{"compound": "Ga5P3Sb2", "space_group": "I-4m2", "method": "PET-OMAD-S (machine-learned potential)", "volume [Å³/atom]": 23.2}
{"compound": "CoNi₃Si₈", "space_group": "Pm-3m", "method": "r²SCAN", "volume [Å³/atom]": 12.8}
{"compound": "Bi2InO4F", "space_group": "C2/m", "method": "r²SCAN", "volume [Å³/atom]": 14.1}
{"compound": "Cs₂SrF₄", "space_group": "I4/mmm", "system": "-1% biaxial strain in the (001) plane", "method": "HISS+SOC", "volume [Å³/atom]": 23.7}
{"compound": "NbRuAl", "space_group": "Cmcm", "method": "MACE-MPA-0 (machine-learned potential)", "volume [Å³/atom]": 15.9}
{"compound": "WNi₆Zn", "space_group": "P4/mmm", "system": "+2% biaxial strain in the (001) plane", "method": "TM", "volume [Å³/atom]": 11.4}
{"compound": "B1 zirconium(III) nitride", "system": "+1.6% biaxial strain in the (110) plane", "method": "OFR2", "volume [Å³/atom]": 12.2, "observed": "unstrained ZrN (Fm-3m): volume 11.99 Å³/atom (diffraction)"}
{"compound": "GaB₂P₃", "space_group": "P3m1", "method": "PET-OMAD-S (machine-learned potential)", "remark": "doubtful: the cell isn't fully relaxed", "volume [Å³/atom]": 14.1}